DFT results

| Crystal | Space group | System | Method | Cell volume per atom [Å3/atom] | experimental value |
|---|---|---|---|---|---|
| NiCu2Al | Cmmm | -3% biaxial strain in the (010) plane | PET-OMat-S (machine-learned potential) | 12.0 | - |
| IrCoGeSi | P21 | +1.5% uniaxial strain along [100] | PET-OMat-S (machine-learned potential) | 13.4 | - |
| GeSc₂Se₂Te₂ | I4̄m2, #119 | biaxially strained by -3.6% in the (001) plane | PBE | 24.8 | - |
| CoRuNi₂Ge₄ | Pm, #6 | - | PBE | 14.1 | - |
| NiAs-type molybdenum mononitride | P6₃/mmc, #194 | - | LAK | 10.3 | MoN (P63mc): volume 10.01 Å³/atom (diffraction) |
| In₄AlSb₅ | Imm2, #44 | - | PBEsol | 33.5 | - |
| beta1-NiZn | - | - | LAK | 12.2 | volume 12.19 Å³/atom (diffraction) |
| Pd6GeSi2 | P-6 | at 9 GPa | PBEsol | 13.6 | - |
| PdPt3GeSi | Pmma | - | MACE-MPA-0 (machine-learned potential) | 15.3 | - |
| TiVO₄ | I4̄m2, #119 | biaxially strained by +0.75% in the (001) plane | MACE-MPA-0 (machine-learned potential) | 11.7 | - |
| Cu₂InAlO₄ | P3̄m1, #164 | - | MACE-MPA-0 (machine-learned potential) | 12.3 | - |
| CoPt2Si6 | Immm | - | PBE | 15.2 | - |
| Hf3Zr4N7 | C2/m | - | PBE | 11.9 | - |
| TiTaAl₆ | Cmmm, #65 | biaxially strained by +1.5% in the (010) plane | r2SCAN | 16.0 | - |
| Li₅TaO₅ | C2/m, #12 | - | PBE | 10.0 | - |
| Mg₂Ni₂Sn | P4/mbm, #127 | - | PBE | 16.9 | - |